Computed values

[r2SCAN+U] Li₃FeO₄ (space group I4̄2m, no. 121): volume = 10.4 Å³ per atom
[DFT (r2SCAN)] Ba2GdRuO6 (space group Fm-3m): volume = 14.9 Å³ per atom
[DFT (r2SCAN)] TiAgAu₂Sn₂ (space group I4̄2d, no. 122): volume = 21.6 Å³ per atom
[DFT (r2SCAN)] Mn₂NiIr (space group P4/mmm, no. 123): volume = 12.8 Å³ per atom
[DFT (r2SCAN)] Ba₃SrBi₂O₉ (space group P3̄m1, no. 164): volume = 16.6 Å³ per atom
[DFT (PBE)] RbTaB2O6 (space group Pmn21): volume = 14.6 Å³ per atom
[DFT (r2SCAN)] Li₂GeO₃ (space group Cc, no. 9): volume = 10.5 Å³ per atom [experiment: Li2GeO3 (Cmc21): volume 10.66 Å³/atom (diffraction)]
[DFT (r2SCAN)] LiAu2As (space group Cmme): volume = 22.4 Å³ per atom
[DFT (r2SCAN)] wolframite-type ScNbO₄ (space group P2/c, no. 13): volume = 11.6 Å³ per atom
[DFT (r2SCAN)] K₂Mn₃S₄ (space group C2/m, no. 12): volume = 23.3 Å³ per atom
[DFT (r2SCAN)] Nb₂Co₂In (space group P4/mbm, no. 127): volume = 15.5 Å³ per atom
[DFT (r2SCAN)] ScFe6Sn2Ge2 (space group R-3m): volume = 15.1 Å³ per atom
[hybrid DFT (HSE06)] Zn₂Hf₃Ta₂O₁₃ (space group P1̄, no. 2): volume = 14.2 Å³ per atom
[r2SCAN+U+rVV10] FeOsCl₈ (space group P2/c, no. 13): volume = 24.0 Å³ per atom
[hybrid DFT (HSE06)] LaFeTeO₆ (space group P3̄1c, no. 163): volume = 13.5 Å³ per atom
[DFT (r2SCAN)] PtSiSb (space group Pbca, no. 61): volume = 19.5 Å³ per atom [experiment: volume 18.99 Å³/atom (diffraction)]